Computed values

| formula | symmetry | case | measured | method | result |
|---|---|---|---|---|---|
| Na2ZnPbSn4 | P1 | temperature: 300 | - | Boltzmann equation in r2SCAN | mean lattice thermal conductivity at 300 K by the Boltzmann equation in r2SCAN 0.75 W/(m K); lattice thermal conductivity in its worst direction at 300 K by the Boltzmann equation in r2SCAN 0.70 W/(m K); ratio of the best direction's lattice thermal conductivity to the worst's at 300 K by the Boltzmann equation in r2SCAN 1.14; mean width of the phonons, as a share of their frequency, at 300 K by the Boltzmann equation in r2SCAN 4.40 %; share of the lattice thermal conductivity that is tunnelling between modes at 300 K by the Boltzmann equation in r2SCAN 21.00 % |
| trigonal Te3S | P3_121 | temperature: 300 | - | Boltzmann equation in r2SCAN+rVV10 | mean lattice thermal conductivity at 300 K by the Boltzmann equation in r2SCAN 1.20 W/(m K); lattice thermal conductivity in its worst direction at 300 K by the Boltzmann equation in r2SCAN 0.92 W/(m K); ratio of the best direction's lattice thermal conductivity to the worst's at 300 K by the Boltzmann equation in r2SCAN 1.93; mean width of the phonons, as a share of their frequency, at 300 K by the Boltzmann equation in r2SCAN 2.32 %; share of the lattice thermal conductivity that is tunnelling between modes at 300 K by the Boltzmann equation in r2SCAN 9.18 % |
| cubic LuOF | F-43m | temperature: 300, grain: 20 | - | Boltzmann equation in r2SCAN | mean lattice thermal conductivity at 300 K by the Boltzmann equation in r2SCAN 11.54 W/(m K); lattice thermal conductivity in its worst direction at 300 K by the Boltzmann equation in r2SCAN 11.54 W/(m K); ratio of the best direction's lattice thermal conductivity to the worst's at 300 K by the Boltzmann equation in r2SCAN 1.00; mean width of the phonons, as a share of their frequency, at 300 K by the Boltzmann equation in r2SCAN 2.70 %; share of the lattice thermal conductivity that is tunnelling between modes at 300 K by the Boltzmann equation in r2SCAN 4.00 %; mean lattice thermal conductivity in r2SCAN at 300 K in grains of 20 nm 5.9 W/(m K) |
| CsSn2GeSb3 | Pnma | temperature: 300 | - | Boltzmann equation in r2SCAN | mean lattice thermal conductivity at 300 K by the Boltzmann equation in r2SCAN 0.83 W/(m K); lattice thermal conductivity in its worst direction at 300 K by the Boltzmann equation in r2SCAN 0.20 W/(m K); ratio of the best direction's lattice thermal conductivity to the worst's at 300 K by the Boltzmann equation in r2SCAN 9.25; mean width of the phonons, as a share of their frequency, at 300 K by the Boltzmann equation in r2SCAN 1.50 %; share of the lattice thermal conductivity that is tunnelling between modes at 300 K by the Boltzmann equation in r2SCAN 7.02 % |
| tetragonal LiBe2AlSe4 | I-4 | temperature: 300 | - | Boltzmann equation in r2SCAN | mean lattice thermal conductivity at 300 K by the Boltzmann equation in r2SCAN 24.52 W/(m K); lattice thermal conductivity in r2SCAN at 300 K in the worst direction 23.4 W/(m K); ratio of the best direction's lattice thermal conductivity to the worst's at 300 K by the Boltzmann equation in r2SCAN 1.07; mean width of the phonons, as a share of their frequency, at 300 K by the Boltzmann equation in r2SCAN 0.59 %; share of the lattice thermal conductivity that is tunnelling between modes at 300 K by the Boltzmann equation in r2SCAN 0.31 % |
| monoclinic Tl2SiTe3 | P2_1/c | temperature: 300 | - | Boltzmann equation in r2SCAN+rVV10 | mean lattice thermal conductivity at 300 K by the Boltzmann equation in r2SCAN 0.28 W/(m K); lattice thermal conductivity in its worst direction at 300 K by the Boltzmann equation in r2SCAN 0.24 W/(m K); ratio of the best direction's lattice thermal conductivity to the worst's at 300 K by the Boltzmann equation in r2SCAN 1.29; mean width of the phonons, as a share of their frequency, at 300 K by the Boltzmann equation in r2SCAN 5.70 %; share of the lattice thermal conductivity that is tunnelling between modes at 300 K by the Boltzmann equation in r2SCAN 36.00 % |
| ilmenite-type ZnGeO3 | R-3 | temperature: 300, grain: 20 | - | Boltzmann equation in r2SCAN | mean lattice thermal conductivity at 300 K by the Boltzmann equation in r2SCAN 10.06 W/(m K); lattice thermal conductivity in its worst direction at 300 K by the Boltzmann equation in r2SCAN 7.62 W/(m K); ratio of the best direction's lattice thermal conductivity to the worst's at 300 K by the Boltzmann equation in r2SCAN 1.48; mean width of the phonons, as a share of their frequency, at 300 K by the Boltzmann equation in r2SCAN 1.77 %; share of the lattice thermal conductivity that is tunnelling between modes at 300 K by the Boltzmann equation in r2SCAN 3.63 %; mean lattice thermal conductivity in r2SCAN at 300 K in grains of 20 nm 3.9 W/(m K) |
| TlCuZrS3 | Cmcm | temperature: 300 | - | Boltzmann equation in r2SCAN | mean lattice thermal conductivity at 300 K by the Boltzmann equation in r2SCAN 1.67 W/(m K); lattice thermal conductivity in its worst direction at 300 K by the Boltzmann equation in r2SCAN 0.47 W/(m K); ratio of the best direction's lattice thermal conductivity to the worst's at 300 K by the Boltzmann equation in r2SCAN 5.47; mean width of the phonons, as a share of their frequency, at 300 K by the Boltzmann equation in r2SCAN 5.10 %; share of the lattice thermal conductivity that is tunnelling between modes at 300 K by the Boltzmann equation in r2SCAN 11.00 % |
| layered alpha-LiAlO2 | - | temperature: 300 | LiAlO2 (P41212): thermal conductivity = 13.5 W/(m K) (300 K, experimental value quoted from Ortiz et al.) | Boltzmann equation in r2SCAN | mean lattice thermal conductivity at 300 K by the Boltzmann equation in r2SCAN 24.03 W/(m K); lattice thermal conductivity in r2SCAN at 300 K in the worst direction 10.9 W/(m K); ratio of the best direction's lattice thermal conductivity to the worst's at 300 K by the Boltzmann equation in r2SCAN 2.80; mean width of the phonons, as a share of their frequency, at 300 K by the Boltzmann equation in r2SCAN 1.40 %; share of the lattice thermal conductivity that is tunnelling between modes at 300 K by the Boltzmann equation in r2SCAN 2.00 % |
| Cs3In13As10 | R3m | temperature: 300 | - | Boltzmann equation in r2SCAN+rVV10 | mean lattice thermal conductivity at 300 K by the Boltzmann equation in r2SCAN 1.79 W/(m K); lattice thermal conductivity in its worst direction at 300 K by the Boltzmann equation in r2SCAN 1.73 W/(m K); ratio of the best direction's lattice thermal conductivity to the worst's at 300 K by the Boltzmann equation in r2SCAN 1.12; mean width of the phonons, as a share of their frequency, at 300 K by the Boltzmann equation in r2SCAN 1.28 %; share of the lattice thermal conductivity that is tunnelling between modes at 300 K by the Boltzmann equation in r2SCAN 8.45 % |
| monoclinic ordered Ga0.5Al1.5O3 | Cm | temperature: 300, grain: 20 | - | Boltzmann equation in r2SCAN | mean lattice thermal conductivity at 300 K by the Boltzmann equation in r2SCAN 26.09 W/(m K); lattice thermal conductivity in its worst direction at 300 K by the Boltzmann equation in r2SCAN 18.54 W/(m K); ratio of the best direction's lattice thermal conductivity to the worst's at 300 K by the Boltzmann equation in r2SCAN 1.96; mean width of the phonons, as a share of their frequency, at 300 K by the Boltzmann equation in r2SCAN 0.83 %; share of the lattice thermal conductivity that is tunnelling between modes at 300 K by the Boltzmann equation in r2SCAN 1.28 %; mean lattice thermal conductivity in r2SCAN at 300 K in grains of 20 nm 8.5 W/(m K) |
| rock-salt CaPo | - | temperature: 300 | - | Boltzmann equation in r2SCAN | mean lattice thermal conductivity at 300 K by the Boltzmann equation in r2SCAN 7.99 W/(m K); lattice thermal conductivity in its worst direction at 300 K by the Boltzmann equation in r2SCAN 7.99 W/(m K); ratio of the best direction's lattice thermal conductivity to the worst's at 300 K by the Boltzmann equation in r2SCAN 1.00; mean width of the phonons, as a share of their frequency, at 300 K by the Boltzmann equation in r2SCAN 2.25 %; share of the lattice thermal conductivity that is tunnelling between modes at 300 K by the Boltzmann equation in r2SCAN 0.67 % |